Computed values

With r²SCAN, we obtain for Ba₄Zn₃GeF₁₆ (space group P1) a mass per unit volume of 5.01 g/cm³, an energy relative to the most stable decomposition products of 50 meV atom⁻¹ and a cohesive energy E_c of 4.60 eV atom⁻¹.

With r²SCAN, we obtain for Hf₃GeSi₂O₁₂ (space group I4₁/a) a net magnetization of 0.00 μB/atom.

With r2SCAN+rVV10, we obtain for the (331) surface plane of TiFeIrGa (space group F4̄3m) (remark: may be polar) a surface energy γ of 2.56 J/m2.

With r²SCAN, we obtain for monoclinic Y2O3 (space group C2/m) a cell volume per atom of 13.8 Å3/atom. When Y2O3 (Ia-3) is measured, the volume is 14.87 Å³/atom (diffraction).

Calculations on CsAg₂I₃ (space group Pnma) with r²SCAN yield a mass per unit volume of 4.91 g/cm³, an energy relative to the most stable decomposition products of -11 meV atom⁻¹ and a cohesive energy E_c of 2.52 eV atom⁻¹.

With r²SCAN, we obtain for Ru₂Si₃ (space group P3̄m1) a mass per unit volume of 6.81 g/cm³, an energy relative to the most stable decomposition products of 237 meV atom⁻¹, a cohesive energy E_c of 5.70 eV atom⁻¹ and a total density of states (TDOS) at E_F of 0.52 per eV per atom. Measurements on Ru2Si3 (Pbcn) find a density of 6.96 g/cm³ (300 K).

Calculations on BiNi₂ScO₆ (space group R3) with HSE yield a net magnetization of 0.00 μB/atom.

With HSE, we obtain for palmierite-type Ba3Nb2O8 (space group R-3m) a calculated E_g of 6.19 eV.